{"formula": "AgCuAl", "sg": "F-43m", "xc": "PET-OMat-S (machine-learned potential)", "cell volume per atom [A^3/atom]": 17}
{"formula": "cubic ZnTe", "sg": "F-43m", "case": "[111] axis strained uniaxially by +2%", "measured": "unstrained ZnTe (F-43m): electron mobility 340 cm²/(V s) (298 K); unstrained ZnTe (zinc blende, F-43m): hole mobility 100 cm²/(V s) (approximate)", "xc": "PBEsol on HSE06 bands+SOC", "electron mobility (directional average, 300 K) [cm²/Vs]": 1384, "electron mobility along the stress direction at 300 K [cm²/Vs]": 1432, "average electron mobility perpendicular to the stress at 300 K [cm²/Vs]": 1361, "hole mobility μh at 300 K (averaged over directions) [cm²/Vs]": 235.8, "hole mobility parallel to the applied stress at 300 K [cm²/Vs]": 103.6, "mean hole mobility transverse to the applied stress at 300 K [cm²/Vs]": 301.9}
{"formula": "PtCu3", "sg": "Pm-3m", "case": "-0.75% biaxial strain in the (111) plane", "measured": "unstrained PtCu3 (ordered Cu3Au type, Pm-3m): a = 3.682 Å", "xc": "DFT-PBEsol", "unit-cell parameter a [angstrom]": 3.657, "crystal density [g/cc]": 13.10, "mean nearest-neighbor separation [angstrom]": 2.574, "smallest first-neighbour distance of copper [angstrom]": 2.574, "longest Cu–X distance (X = first-shell neighbor) [angstrom]": 2.598, "lattice strain Δd/d0 of the (111) planes [%]": 0.670}
{"formula": "tetragonal HfZrMo2N4", "sg": "P4/mmm", "xc": "MACE-MPA-0 (machine-learned potential)", "remark": "without LO-TO splitting", "highest-frequency Γ mode without LO–TO splitting [1/cm]": 504}
{"formula": "trigonal NiCuAl", "sg": "P3m1", "xc": "DFT (LDA)", "near-Fermi-level density of states (DOS, window half-width ≈ 0.2 eV) [states/eV per atom]": 0.511, "⟨vF⟩ [10⁵ m/s]": 5.073, "modulus of rigidity (Hill average) [GPa]": 63.32, "polycrystalline Young's modulus (Hill) [GPa]": 168.7, "C11 [GPa]": 253.6, "C12 [GPa]": 120.7}
{"formula": "cubic AlSb", "sg": "F-43m", "case": "under an applied pressure of 6 GPa", "measured": "AlSb (F-43m) at ambient pressure: highest zone-centre phonon 319 cm⁻¹ (infrared reststrahlen reflectivity)", "xc": "PET-OMAD-S (machine-learned potential)", "remark": "without LO-TO splitting", "highest-frequency Γ mode without LO–TO splitting [1/cm]": 347}
{"formula": "CSi7", "sg": "P3m1", "xc": "PET-OMAD-S (machine-learned potential)", "remark": "without LO-TO splitting", "highest-frequency Γ mode without LO–TO splitting [1/cm]": 714}
{"formula": "hexagonal YCo3B2", "sg": "P6/mmm", "measured": "volume 11.01 Å³/atom (diffraction)", "xc": "DFT-PBEsol", "cell volume per atom [A^3/atom]": 11}
{"formula": "trigonal AgCu2Al", "sg": "P-3m1", "xc": "DFT-PBEsol", "directionally averaged resistivity–mean free path product [10⁻¹⁶ Ω m²]": 9.251, "resistivity–mean free path product in the basal plane [10⁻¹⁶ Ω m²]": 8.468, "c-axis resistivity–mean free path product [10⁻¹⁶ Ω m²]": 11.35, "VRH Poisson's ratio": 0.346, "aggregate compressional wave velocity VP [km/s]": 4.896, "polycrystalline transverse sound velocity [km/s]": 2.374}
{"formula": "tetragonal TiCoCu2", "sg": "P4mm", "xc": "DFT (LDA)", "enthalpy of formation [eV per atom]": -0.1}
{"formula": "CoAl", "sg": "P213", "case": "on the lattice of PtAl", "xc": "DFT-PBE", "near-Fermi-level density of states (DOS, window half-width ≈ 0.2 eV) [states/eV per atom]": 1.148, "spin polarization near EF [%]": -47.25, "maximum local spin moment [Bohr magnetons]": 0.905}
{"formula": "orthorhombic Ta2NbCN2", "sg": "Amm2", "xc": "DFT-PBEsol", "cell volume per atom [A^3/atom]": 11}